According to mBEEF, the Nb-Ir compound NbIr3 (space group P6_3/mmc) has a density of electronic states g(E) within roughly 0.4 eV on either side of the Fermi level of 0.362 states/eV per atom. At the HSE12s level, CdInSbSe (space group R3m) shows a computed bandgap energy of 0.46 eV. According to revTPSS, the Mo-W-Pt compound MoWPt4 (space group Pmmm) ((1,1) superlattice) (remark: doubtful: it includes the strain energy of another functional's geometry) has a ΔEf of -0.37 eV atom⁻¹. According to PBEsol, ReAlSi (space group P4/nmm) (remark: doubtful) has a directional harmonic mean hole mass ⟨1/mh*⟩⁻¹ of 0.285 m_e. At the HSE06 level, the Ti-W-Ru compound Ti4WRu3 (space group P4/mmm) shows a C33 of 400.0 GPa, a C44 of 97.18 GPa, a ν (Hill average) of 0.295, a longitudinal sound velocity vl (polycrystalline) of 6.282 km/s, a transverse elastic wave velocity in the polycrystal of 3.385 km/s and a θD from the mean sound velocity of 459.7 K. According to TM, the tantalum molybdenum manganese germanide TaMoMnGe (space group F-43m) has a computed bandgap energy of 0.00 eV. According to TM, the Rh-Cu-Ni compound Rh8CuNi (space group P4/mmm) ((1,1) superlattice) has a computed bandgap energy of 0.00 eV. According to r2SCAN, tetragonal strontium molybdate has a cell length a of 5.420 Å, a lattice parameter c of 11.98 Å, a density of 4.671 g/cm^3, an average nearest-neighbor distance ⟨dNN⟩ of 1.912 Å and an average distance from Sr to its 8 nearest neighbors of 2.600 Å. Measurements on it find a = 5.36, c = 11.94 Å (scheelite) and a density of 4.662 g/cm³ (298 K). At the MACE-MPA-0 (machine-learned potential) level, LaYAu2O4 (space group P-6m2) (2 + 2 superlattice) shows a volume of 18.3 Å³/atom. At the PBEsol level, tungsten diboride (WB2) (space group R-3m) shows a volume of 9.4 Å³/atom. Experiment gives WB2 (P6/mmm) a volume of 8.03 Å³/atom (diffraction). According to PBEsol, the Ir-Pt-Co compound Ir3PtCo2 (space group P3m1) has a density of electronic states g(E) within roughly 0.4 eV on either side of the Fermi level of 1.117 states/eV per atom, a spin polarization P close to the Fermi level of -11.78 % and a maximum local spin moment of 1.859 μB. At the PBEsol level, scandium bismuthide (ScBi) (space group P6_3/mmc) shows a density of electronic states g(E) within roughly 0.4 eV on either side of the Fermi level of 0.290 states/eV per atom. At the HSE06 level, LaAuAlGa2 (space group Imm2) shows a volume of 20.6 Å³/atom. At the PBEsol level, Nb6InSn (space group Pm-3) (1 + 1 superlattice) (remark: doubtful: the average over energy may be far from the value at the Fermi level itself, and can even change the other way) shows a density of electronic states g(E) within roughly 0.4 eV on either side of the Fermi level of 1.238 states/eV per atom. According to r2SCAN, the hafnium zinc nitride Hf2ZnN (space group R-3m) has a computed bandgap energy of 0.00 eV. At the SevenNet-l3i5 (machine-learned potential) level, the barium molybdenum tungsten oxide Ba2MoWO8 (space group P2/c) ((2,2) superlattice) shows a G_Hill of 22.58 GPa, a VRH Young's modulus of 59.43 GPa, a ν (Hill average) of 0.316, a longitudinal sound velocity vl (polycrystalline) of 3.959 km/s, a transverse elastic wave velocity in the polycrystal of 2.053 km/s and a θD from the mean sound velocity of 262.9 K.